{"formula": "tetragonal SnO2", "sg": "P42/nmc, No. 137", "xc": "SevenNet-l3i5 (machine-learned potential)", "volume [Å³/atom]": 11.9, "expt.": "SnO2 (P42/mnm): volume = 11.91 Å³/atom (diffraction)"}
{"formula": "cubic Cs2YAgF6", "sg": "Fm-3m, No. 225", "case": "under biaxial strain of +3% in the (110) plane", "xc": "r2SCAN", "volume [Å³/atom]": 20.1}
{"formula": "trigonal Ti3MoS7Se", "sg": "P3m1, No. 156", "case": "+2.4% axial strain in the [11-20] direction", "xc": "PBE+D3(BJ)", "volume [Å³/atom]": 18.5}
{"formula": "hcp Li", "sg": "P63/mmc", "xc": "PET-OMAD-S (machine-learned potential)", "volume [Å³/atom]": 20.3, "expt.": "volume = 21.34 Å³/atom (78 K, diffraction)"}
{"formula": "AgNbWO6", "sg": "R3", "xc": "PBE", "volume [Å³/atom]": 13.4}
{"formula": "tetragonal Hf2Cd", "sg": "I4/mmm, No. 139", "xc": "PBEsol", "volume [Å³/atom]": 20.9}
{"formula": "L12 Ti3Au", "xc": "PBEsol", "volume [Å³/atom]": 16.2, "expt.": "volume = 17.83 Å³/atom (diffraction)"}
{"formula": "orthorhombic HfSnO4", "sg": "Cmmm, No. 65", "xc": "PET-OMat-S (machine-learned potential)", "volume [Å³/atom]": 12.7}
{"formula": "cubic HgTe", "sg": "F-43m, No. 216", "xc": "r2SCAN", "volume [Å³/atom]": 35.6, "expt.": "volume = 34.01 Å³/atom (diffraction)"}
{"formula": "Ba2Hf2P3Cl3", "sg": "P-6m2", "xc": "PBE", "volume [Å³/atom]": 26.4}
{"formula": "hexagonal AuCuGa2O4", "sg": "P-6m2, No. 187", "xc": "MACE-MPA-0 (machine-learned potential)", "volume [Å³/atom]": 12.1}
{"formula": "rhombohedral ordered W0.75Mo0.25", "sg": "R-3m, No. 166", "case": "under biaxial strain of +1% in the (0001) plane", "xc": "PBE", "volume [Å³/atom]": 16.3}
{"formula": "rhombohedral ordered AlP0.6As0.4", "sg": "R3m, No. 160", "xc": "PBEsol+D3(BJ)", "volume [Å³/atom]": 21.2}
{"formula": "C14 ZrMn2", "sg": "P63/mmc", "xc": "SevenNet-l3i5 (machine-learned potential)", "volume [Å³/atom]": 14.4}
{"formula": "cubic LiZnP", "sg": "F-43m, No. 216", "xc": "revPBE", "volume [Å³/atom]": 16.3, "expt.": "volume = 16.08 Å³/atom (diffraction)"}
{"formula": "hexagonal TaNbCN", "sg": "P-6m2, No. 187", "case": "under biaxial strain of +1% in the (0001) plane", "xc": "PBEsol", "volume [Å³/atom]": 11.1}